Computed values

Q: What does r²SCAN+rVV10 give for wolframite-type MgMoO₄?
A: The volume per atom is 10.8 Å³/atom.
When MgMoO4 (C2/m) is measured, the volume is 13.23 Å³/atom (293 K, diffraction).

Task: estimate the HSE06 result for Ta_Y in YIr₂ intermetallic in P6₃/mmc (25% Ta doping).
Answer: mean density of states in a window of roughly ±0.4 eV centred on EF 0.435 states/eV per atom

Q: What does HSE12 give for the (010) surface plane of MgCdSSe in Pm (18.7 Å slab)?
A: The calculated VBM–CBM gap is 3.13 eV.

Q: What does r2SCAN give for La_Cu[0] in LaPt₃Cu₂ intermetallic in P6/mmm (supercell size: 36 atoms)?
A: The mean density of states in a window of roughly ±0.4 eV centred on EF is 0.442 states/eV per atom.

Task: estimate the HSE06+D3(BJ) result for a 2D sheet of Hf₂VS₄Te₂ in C2/m (2-layer slab) (remark: doubtful).
Answer: mean density of states in a window of roughly ±0.2 eV centred on EF 0.169 states/eV per atom

Q: What does r2SCAN give for Mn_Cr in scandium chromium carbide (Sc₂CrC₂) in C2/m (sublattice concentration 1/6)?
A: The lattice constant a is 10.24 Å, the b-axis lattice constant is 4.694 Å, the length of lattice vector c is 6.225 Å, the doped-site bond distance d_avg, averaged over the 3 nearest neighbours is 1.855 Å and the atomic volume change ΔΩ/Ω0 is -0.339 %.

Task: estimate the BEEF-vdW result for the (010) surface plane of Bi₂InSbTe₆ in Imm2 (9.5 Å slab) (remark: doubtful: it includes the strain energy of another functional's geometry).
Answer: surface energy per unit area 0.23 J/m2

Q: What does BEEF-vdW give for a neutral Y vacancy (site 3 of 4) in Y5Ga3 in C2/m (32-atom cell)?
A: The mean density of states in a window of roughly ±0.4 eV centred on EF is 1.041 states/eV per atom.

Task: estimate the r²SCANh result for Pb₆SeS₂Br₆ in C2/m (remark: doubtful: it includes the strain energy of another functional's geometry).
Answer: ΔE_mix vs. R3̄m Pb₂SeBr₂ and R3̄m Pb₂SBr₂ 1.556 meV atom⁻¹

Task: estimate the PBEsol result for scandium indium gallium nitride (Sc₄InGaN₂) in P6̄m2 (remark: without LO-TO splitting).
Answer: top zone-centre optical mode 469 cm⁻¹

Q: What does HSE06 give for the (101) surface plane of Sc₅Pt₄Zn intermetallic in P4/mmm (13.0 Å slab) (remark: doubtful: it includes the strain energy of another functional's geometry)?
A: The surface energy per unit area is 1.84 J/m2.

Task: estimate the PBEsol result for the (001) surface plane of In₅Sn₂ intermetallic in C2/m (22.1 Å slab) (remark: doubtful).
Answer: mean density of states in a window of roughly ±0.2 eV centred on EF 0.494 states/eV per atom

Task: estimate the MACE-MPA-0 (machine-learned potential) result for FeCoNi₆ intermetallic in Fm3̄m.
Answer: volume per atom 11.1 Å³/atom

Q: What does r²SCAN+D3(BJ)-ATM give for ZrSSe in Pmn2₁?
A: The harmonic mean of the directional hole effective masses is 0.341 m_0.

Q: What does r²SCAN+D3(BJ)-ATM give for the (110) surface of Zr2N2O in C2/m (11.7 Å film)?
A: The surface energy per unit area is 2.14 J/m2.

Task: estimate the r²SCAN+D3(BJ) result for Ga_Cu[0] in YCu₄Ga₈ intermetallic in C2/m (26-site supercell, all Δμ = 0 relative to the elemental phases).
Answer: energy of formation 1.19 eV

Task: estimate the r2SCAN result for Ni7PdCu4Sn4 in Pmmm.
Answer: mean density of states in a window of roughly ±0.4 eV centred on EF 0.538 states/eV per atom and ΔE_mix vs. Pmmm Pd₂CuSn and Pmmm Ni₂CuSn 14.14 meV atom⁻¹

Q: What does vdW-DF2 give for Zr_Pt (next to 3 Pt and 3 Te) in mitrofanovite Pt₃Te₄ (sublattice concentration 1/12)?
A: The mean density of states in a window of roughly ±0.4 eV centred on EF is 0.475 states/eV per atom.

Task: estimate the r²SCAN+rVV10 result for Ni₄CuRhAl₈ intermetallic in Cmmm (remark: doubtful: it includes the strain energy of another functional's geometry).
Answer: formation enthalpy -0.16 eV atom⁻¹

Task: estimate the r2SCAN result for silver scandium aluminum oxide (Ag₃ScAl₂O₆) in C2/m.
Answer: electron band mass 0.52 m_0

Task: estimate the rVV10 result for ZrPt2S2Se4 in P3m1.
Answer: bulk modulus B 46 GPa

Q: What does SCAN+rVV10 give for the (010) surface plane of Mg₃S₂Se in Cc (18.3 Å slab)?
A: The calculated VBM–CBM gap is 3.60 eV.

Q: What does LDA give for a 2D sheet of hafnium zirconium tin sulfide (Hf₂ZrSn₂S₁₀) in Cm (layer number N = 1)?
A: The electron affinity is 6.08 eV.

Q: What does PBEsol+DMFT give for the (100) surface of ScCoH3 in Cmcm (3.4 Å film)?
A: The calculated VBM–CBM gap is 0.00 eV.

Task: estimate the HSE06 result for Se_O (site 1 of 2) in red lead (Pb₃O₄) (sublattice concentration 1/16).
Answer: calculated largest spacing between adjacent energy levels near the Fermi level 2.067 eV and calculated electronic gap between occupied and empty levels 2.067 eV
In experiments on undoped Pb3O4 (red lead, P42/mbc), the band gap is 2.14 eV.

Q: What does HSE06+D3(BJ) give for a 2D sheet of tantalum molybdenum selenide (TaMo₄Se₁₀) in P1 (2-layer slab)?
A: The electron work function is 5.73 eV.

Q: What does r2SCAN give for the (001) surface plane of Ca₈Y intermetallic in I4/mmm (8.2 Å slab)?
A: The mean distance to the closest neighbouring atom is 3.750 Å, the slab thickness d between the centres of the outermost atoms is 5.514 Å and the minimum distance between any two atoms is 3.540 Å.

Task: estimate the r2SCAN result for Fe_In (site 5 of 8) in In₈PAs₇ in Cm (sublattice concentration 1/16).
Answer: substitution energy E_sub 1.53 eV

Task: estimate the r²SCAN+D3(BJ)-ATM result for Ru_Ge in ZnGeO₃ in Pnma (sublattice concentration 1/8).
Answer: substitution energy E_sub 2.47 eV

Task: estimate the r²SCAN+rVV10 result for a neutral Ni-on-Sb antisite (4-fold site) in La2IrNi4Sb3 in P-4m2 (30-atom cell).
Answer: mean density of states in a window of roughly ±0.4 eV centred on EF 0.844 states/eV per atom

Task: estimate the PBEsol result for Cu substituting for Mn in θ-MnN in I4/mmm (1 in 16).
Answer: mean density of states in a window of roughly ±0.4 eV centred on EF 0.518 states/eV per atom, spin polarisation of the electronic states near the Fermi level 5.82 %, total spin magnetic moment of the cell 4.11 μ_B and maximum site-projected spin moment 2.786 μ_B

Task: estimate the r2SCAN result for barium strontium sulfide (BaSr₂S₃) in C2/c.
Answer: arithmetic mean of the Voigt and Reuss shear moduli 31.05 GPa, aggregate Young's modulus Y (VRH) 76.91 GPa, Poisson's ratio from the Hill-averaged bulk and shear moduli 0.239, aggregate compressional wave velocity VP 4.854 km/s, polycrystalline shear wave velocity 2.844 km/s and ΘD (elastic) 303.9 K